Calculated properties

According to r2SCAN+U, FeCoF6 (space group P-1) has a magnetic moment per atom of 0.04 μB/atom.
According to HSE06, RbNa2CuSe2 (space group I4/mmm) has a computed band gap of 2.69 eV.
According to r2SCAN, Al2Au2Sr (space group P4/nmm) has a computed band gap of 0.00 eV.
At the r2SCAN+U level, Co2BeLi2F8 (space group I212121) shows a magnetic moment per atom of 0.46 μB/atom.
According to r2SCAN, AgCrS2 (space group Fd-3m) has a heat of formation of -0.66 eV atom⁻¹.
According to r2SCAN+rVV10, Cs7Rb2Te10 (space group P2/m) has a density of 4.72 g cm⁻³, a decomposition energy (negative if stable) of 53 meV per atom, a crystal binding energy relative to isolated atoms of 2.68 eV atom⁻¹ and a total density of states (TDOS) at E_F of 0.57 per eV per atom.
At the PBE level, CuCd2(PO4)2 (space group P-1) shows a V/N of 13.3 Å³/atom. In experiments on it, the volume is 12.51 Å³/atom (295 K, diffraction).
According to PBE, Mn2CuCsS3 (space group Fmmm) has a computed smallest direct band-gap energy E_g,dir of 0.97 eV.
According to r2SCAN, InTh3N (space group Pm-3m) has a density of 10.92 g cm⁻³, a decomposition energy (negative if stable) of 22 meV per atom, a crystal binding energy relative to isolated atoms of 5.84 eV atom⁻¹ and a total density of states (TDOS) at E_F of 0.87 per eV per atom.
At the PBE level, perovskite TaThN3 shows a heat of formation of -1.22 eV atom⁻¹.
According to HSE06, BaLi2F4 (space group I-42d) has a computed smallest direct band-gap energy E_g,dir of 8.84 eV.
According to r2SCAN+rVV10, La3C4N8I (space group P21/m) has a magnetic moment per atom of 0.00 μB/atom.
At the r2SCAN level, Ru2VGa (space group Fm-3m) shows a line resistivity at 8 nm linewidth and 300 K (square cross-section, r2SCAN) of 70.7 μΩ·cm.
At the r2SCANh level, Be3B14 (space group P1) shows a density of 2.44 g cm⁻³.
At the HSE06 level, NaO4 (space group C2/m) shows a magnetic moment per atom of 0.00 μB/atom.
At the r2SCAN+rVV10 level, strontium bromide iodide (SrIBr) (space group P3m1) shows a magnetic moment per atom of 0.00 μB/atom.
At the r2SCAN+U level, NaFeIr2O8 (space group C2/c) shows a computed smallest direct band-gap energy E_g,dir of 0.42 eV.
At the r2SCAN level, Ta5Ge3C (space group P63/mcm) shows a density of 13.87 g cm⁻³, a decomposition energy (negative if stable) of 4 meV per atom, a crystal binding energy relative to isolated atoms of 6.99 eV atom⁻¹ and a total density of states (TDOS) at E_F of 0.30 per eV per atom.
At the r2SCAN level, CeNiSn (space group Pnma) shows a highest magnetic moment on any atom of 0.87 Bohr magnetons, a magnetization of 0.00 T, a Fermi-level spin polarization magnitude of 0.0 % and a ferromagnetic stabilization energy relative to the lowest competing magnetic order of -1 meV per magnetic atom.
According to a fit to the RPA's screening (on r2SCAN's bands), chalcopyrite GaInP2 has a screening wave vector of 1.21 Å⁻¹.
At the r2SCAN level, HfMgLa2O6 (space group P21/c) shows a magnetic moment per atom of 0.00 μB/atom.
According to r2SCAN, AlPO4 (space group Cmcm) has a high-frequency dielectric constant ε_∞ (r2SCAN) of 2.81. Measurements on AlPO4 (P3221) find an electronic permittivity of 2.32 (in the basal plane, optical value quoted from Weber's handbook).
According to r2SCAN+U, MoAgO2F4 (space group P-1) has a magnetic moment per atom of 0.00 μB/atom.
According to r2SCAN, Ba2MoO5 (space group Pnma) has a heat of formation of -2.82 eV atom⁻¹.